{"formula": "TaGeSi", "sg": "P3_212", "case": "Al_Si, x_Al = 11.1%", "xc": "DFT (PBE)", "density of electronic states g(E) within roughly 0.4 eV on either side of the Fermi level [states/eV per atom]": 0.304}
{"formula": "α-NiS(11-20) surface", "sg": "P6_3/mmc", "case": "film 5.1 angstroms in thickness", "xc": "DFT (PBE)", "remark": "doubtful: it includes the strain energy of another functional's geometry", "surface energy γ [J/m²]": 0.42}
{"formula": "WSSe", "sg": "Pm", "case": "neutral v_Se (site 4 of 4), calculated in a cell of 24 atoms", "xc": "PBE+D3(BJ)", "mean radial displacement of the defect's first coordination shell (positive outward) [Å]": -0.067, "largest displacement magnitude among host-lattice atoms [Å]": 0.104}
{"formula": "Al5InN6", "sg": "P31m", "xc": "PET-OMAD-S (machine-learned potential)", "cell volume per atom [Å³/atom]": 11.2}
{"formula": "Ga3AlO6", "sg": "Cm", "measured": "Al0.5Ga1.5O3 (alloy, monoclinic beta, C2/m): band gap 5.15 eV (film, XPS energy loss onset)", "xc": "hybrid DFT (HSE06)", "theoretical largest spacing between adjacent energy levels near the Fermi level [eV]": 4.251, "theoretical energy gap between occupied and unoccupied states [eV]": 4.251}
{"formula": "Pt2GeSi", "sg": "P21/c", "case": "(001) surface, 11.0 Å film", "xc": "PET-OMAD-S (machine-learned potential)", "surface energy γ [J/m²]": 1.46}
{"formula": "CdSnTe2", "sg": "R-3m", "xc": "optB86b-vdW", "density of electronic states g(E) within roughly 0.2 eV on either side of the Fermi level [states/eV per atom]": 0.265, "average band velocity magnitude at E_F [10⁵ m/s]": 5.723}
{"formula": "V2AlC MAX phase(10-10) surface", "case": "film 7.6 angstroms in thickness", "xc": "DFT (PBE)", "vacuum work function [eV]": 4.01}
{"formula": "GaAlN2", "sg": "Cm", "case": "neutral v_Al (site 1 of 3), supercell size: 36 atoms, reference: pure elements", "xc": "DFT (PBE)", "defect formation enthalpy ΔH_f [eV]": 8.92}
{"formula": "CuBr2", "sg": "C2/m", "measured": "formation enthalpy -32.6 kcal/mol", "xc": "DFT (r2SCAN)", "remark": "doubtful: it includes the strain energy of another functional's geometry", "ΔE_f [eV atom⁻¹]": -0.51}
{"formula": "Sc3AlN4", "sg": "R-3m", "case": "Si_Al, 1 out of 4", "xc": "DFT (PBEsol)", "theoretical energy gap between occupied and unoccupied states [eV]": 0.000}
{"formula": "Na3LiBr2Cl2", "sg": "Cmm2", "xc": "DFT (PBE)", "remark": "doubtful", "directionally averaged hole effective mass (harmonic mean) [m_e]": 2.998}